With MACE-MPA-0 (machine-learned potential), we obtain for Nb10SeO3 in Amm2 (remark: doubtful: it includes the strain energy of another functional's geometry) an alloy formation enthalpy from the I4/mmm parent compounds Nb5O2 and Nb5Se2 of 86.38 meV atom⁻¹.
Calculations on Rb2RhCo2S4(110) in Fmmm, orthorhombic (d_slab = 7.4 Å) with HISS yield a theoretical band-gap energy of 0.86 eV.
With DFT-PBEsol, we obtain for Al5P2Sb3 in Imm2 a V/N of 25.3 Å3/atom.
Calculations on a 2D sheet of AlGeTe3 in P-31m, trigonal (2 monolayers) with PBEsol+D3(BJ) yield a harmonic average of the effective mass of holes over crystal directions of 0.219 m0.
Calculations on In2AlN2As in P3m1, trigonal with DFT-r2SCAN yield a lattice parameter along the a axis of 3.680 angstrom and a c-axis lattice parameter of 9.023 angstrom.
Calculations on HfTa2Al2(101) in P4/mbm, tetragonal (d_slab = 10.8 Å) with HISS (remark: doubtful: it includes the strain energy of another functional's geometry) yield a specific surface energy of 2.62 J m⁻².
With DFT-PBEsol, we obtain for a neutral missing Pt atom (v_{Pt}) in W3Mo3RhPt in P-4m2, tetragonal (supercell of 32 atoms) a D(E) averaged from about 0.4 eV below to about 0.4 eV above EF of 0.985 states/eV per atom.
With HISS, we obtain for LaIrAl6 in P4/mmm, tetragonal a D(E) averaged from about 0.4 eV below to about 0.4 eV above EF of 0.254 states/eV per atom.
With DFT-HSE06, we obtain for Br at the F position (Br_{F}) (next to 8 F and 4 La) in LaF3 (lanthanum fluoride) in P-3c1, trigonal (1/18 substitution) a theoretical largest gap near EF of 7.411 eV and a theoretical HOMO-LUMO gap of 7.411 eV. Measurements on undoped LaF3 (P-3c1) find a band gap of 11.2 eV (at an unstated temperature).
Calculations on Ta10CuPd in P-1, triclinic with AM05 yield a D(E) averaged from about 0.4 eV below to about 0.4 eV above EF of 0.833 states/eV per atom.
Calculations on Ti at the vanadium position (Ti_{V}) (13-fold site) in a sheet of V3S2 (6.67% Ti substitution) with DFT (LDA) yield a D(E) averaged from about 0.4 eV below to about 0.4 eV above EF of 0.748 states/eV per atom.
With DFT-PBEsol, we obtain for Rh4InSe8(001) in F-43m, cubic (d_slab = 5.3 Å) a work function of 4.88 eV.
Calculations on the (001) face of AmI2 (americium(II) iodide) in P2_1/c, monoclinic (d_slab = 7.6 Å) with DFT-HSE06 yield an ionization energy of 5.37 eV.
Calculations on B at the C position (B_{C}) (next to 6 V) in ZrV3C4 in R-3m, rhombohedral (1/16 substitution) with DFT-r2SCAN yield a lattice parameter along the a axis of 3.054 angstrom, a c-axis lattice parameter of 29.53 angstrom, a mean distance between the dopant and its 6 nearest neighbours of 2.172 angstrom and a change in cell volume per atom of 0.642 %.
Calculations on the (0001) surface of Sr2PtSn6 in P-3m1 (12.0 Å film) with DFT-r2SCAN (remark: doubtful: the cells may differ in a second way, such as a distortion that only some of them made, so their differences needn't come from the stated change) yield a work function of 4.32 eV.
Calculations on Pb2GeTe2Se in C2/c with PET-OMAD-S (machine-learned potential) yield a G_VRH of 24.05 GPa, a Hill-averaged Young's modulus of 61.26 GPa, a Γ-point frequency of the computational cell's topmost phonon branch of 133.5 1/cm, a ν_VRH of 0.273, a longitudinal sound velocity vl (polycrystalline) of 3.144 km/s and a polycrystalline transverse sound velocity of 1.756 km/s.